Computed values

orthorhombic As3 Cd1 Cs1 Zn3 (Pmm2, orthorhombic), Ga-on-Zn substitution (Ga_Zn) (site 2 of 3), 1/12 substitution
functional: PET-OMat-S+D3(BJ) (machine-learned potential)
energy of substitution: 0.20 eV

tetragonal perovskite SnTiO3 (P4mm, tetragonal), Al-on-Sn substitution (Al_Sn), 25% Al doping
functional: HSE06
calculated largest Eg near the Fermi energy: 1.630 eV
calculated HOMO-LUMO energy gap ΔEHL: 0.640 eV
total magnetic moment per cell: 1 μ_B
maximum site-projected spin moment: 0.280 μ_B
measured: undoped SnTiO3 (R-3): band gap = 1.82 eV (powder, diffuse reflectance)